Calculated properties

Compound & Symmetry & Case & experimental value & Functional & Remark & Result \\
\hline
Ti2W10Al3Cu & Fmm2 & +4.5% biaxial strain in the (001) plane & - & r2SCAN & - & average DOS within approximately ±0.4 eV of the Fermi level 0.737 states/eV per atom; strain energy 87.33 meV per atom; average in-plane normal stress (+ tensile, − compressive) 18.82 GPa \\
hexagonal CaPdO3 & P6_3mc, hexagonal & - & - & PBEsol & - & formation energy -1.46 eV/atom \\
orthorhombic Fe3GaN & Cmcm, orthorhombic & - & - & HSE12s & doubtful: it relaxed to a cell whose proportions differ from the given one's by over 8% & mean atomic volume 13.1 Å^3/atom \\
monoclinic Ag2CdSiSSe3 & Cm, monoclinic & - & - & r2SCAN & - & bulk modulus K 55 GPa \\
Ca3MgTe4O16 & C2 & - & - & MACE-MPA-0 (machine-learned potential) & - & bulk modulus K 101 GPa \\
monoclinic Ag2Li2MoO4 & C2/m, monoclinic & - & - & PBEsol & - & formation energy -1.34 eV/atom \\
cubic Bi2Ir2O7 & Fd-3m, cubic & biaxially strained by +1.5% in the (111) plane & - & AM05 & - & reflectivity at 589 nm 18.48 %; refractive index n (λ = 589 nm) 2.451; optical constant k at λ = 589 nm 0.343; refractive index n (λ = 193 nm) 1.708; optical constant k at λ = 193 nm 1.611 \\
triclinic C6H4F4I2N2 & P-1, triclinic & - & a = 6.254, b = 6.44, c = 7.507 Å (single crystal, 180 K, single-crystal X-ray diffraction, on the paper's own axes) & HSE06+D3 & - & lattice constant a 6.203 Å; lattice parameter b 6.632 Å; unit-cell edge length c 7.398 Å; ρ_calc 2.634 g/cm^3; nearest-neighbor distance averaged over all atoms 1.320 Å \\
hexagonal VPb2 & P6_222, hexagonal & - & - & rMS-RPBEl & not the ground state & average DOS within approximately ±0.2 eV of the Fermi level 0.955 states/eV per atom; spin polarization around the Fermi energy 34.57 %; highest spin moment of any atom 2.734 Bohr magnetons \\
monoclinic Cs2AsGeH & P2_1/m, monoclinic & - & - & rev-vdW-DF2 & - & computed band gap E_g 0.24 eV \\
In8N7Sb & P-4m2 & - & - & PET-OMAD-S (machine-learned potential) & - & mean atomic volume 17.3 Å^3/atom \\
Mg2PbZnTe4 & Pm & +0.5% uniaxial strain along [100] & - & TPSSh & - & computed minimum direct energy gap 2.064 eV; median photon energy of the optical transitions 4.674 eV \\
hexagonal RbYbSe2 & P6_3/mmc, hexagonal & - & - & HSE06 & 4f levels left out & computed band gap E_g 2.88 eV \\
CsKTi2O12I2 & C2 & +2.4% biaxial strain in the (001) plane & - & r2SCAN & - & strain energy 3.592 meV per atom; average in-plane normal stress (+ tensile, − compressive) 1.606 GPa \\
orthorhombic Sr2AuSn & Amm2, orthorhombic & - & - & r2SCAN & - & mean atomic volume 32.8 Å^3/atom \\
CuAu-I-type PtMn & - & - & - & HSE03 & doubtful: the run may have ended in a false, metastable or unconverged electronic or spin state & average DOS within approximately ±0.4 eV of the Fermi level 0.283 states/eV per atom \\